Calculated properties

chromium antimony trisulfide (Pnma, orthorhombic) by r2SCAN+rVV10 → Cr atomic magnetic moment μ(Cr) 2.75 μ_B; vs measured: ordered moment 2.37 μB (for Cr, neutron powder diffraction)
NbFeRh2 (P4/mmm, tetragonal) by r2SCAN → Nb atomic magnetic moment μ(Nb) -0.39 μ_B, Fe atomic magnetic moment μ(Fe) 2.92 μ_B, Rh atomic magnetic moment μ(Rh) 0.20 μ_B
Rb3YNp2Se6 (C2/m, monoclinic) by r2SCAN+rVV10 → Np atomic magnetic moment μ(Np) 3.75 μ_B
Fr2TlCeF6 (Fm-3m, cubic) by r2SCAN+U → Ce atomic magnetic moment μ(Ce) 0.93 μ_B
La2CdIn (Fm-3m) by r2SCAN → La atomic magnetic moment μ(La) 0.20 μ_B, Cd atomic magnetic moment μ(Cd) 0.07 μ_B, In atomic magnetic moment μ(In) -0.06 μ_B
C12H24Ca2CoN6O24 (P-1, triclinic) by r2SCAN+U+rVV10 → Co atomic magnetic moment μ(Co) 2.63 μ_B
BaMg30FeO32 (P4/mmm, tetragonal) by r2SCAN+U → Fe atomic magnetic moment μ(Fe) 3.25 μ_B
triiron aluminide (P63/mmc, hexagonal) by r2SCAN → Fe atomic magnetic moment μ(Fe) 2.60 μ_B, Al atomic magnetic moment μ(Al) -0.16 μ_B; vs measured: Fe3Al (D03, Fm-3m): ordered moment 2.14 μB (for Fe, the other Fe site, not Fe1)
ZrRuRhSn (F-43m, cubic) by r2SCAN → Ru atomic magnetic moment μ(Ru) 0.56 μ_B, Rh atomic magnetic moment μ(Rh) 0.47 μ_B
KRuIrO6 (P312) by r2SCAN → Ru atomic magnetic moment μ(Ru) 1.16 μ_B, Ir atomic magnetic moment μ(Ir) -0.84 μ_B, O atomic magnetic moment μ(O) -0.05 μ_B
CrPd5Cu2 (Pbam, orthorhombic) by r2SCAN → Cr atomic magnetic moment μ(Cr) 3.13 μ_B
Pu2Cl3F2 (C2/m, monoclinic) by r2SCAN+U → Pu atomic magnetic moment μ(Pu) 4.81 μ_B
RbGdCuTe3 (Cmcm) by r2SCAN+rVV10 → Gd atomic magnetic moment μ(Gd) 7.02 μ_B, Cu atomic magnetic moment μ(Cu) -0.05 μ_B
GdAl3C3 (P63/mmc, hexagonal) by r2SCAN → Gd atomic magnetic moment μ(Gd) 6.94 μ_B
Rb4La3NpSe8 (R-3m) by r2SCAN+rVV10 → Np atomic magnetic moment μ(Np) 3.74 μ_B
V4FeRh (P4/mmm, tetragonal) by r2SCAN → Fe atomic magnetic moment μ(Fe) 2.35 μ_B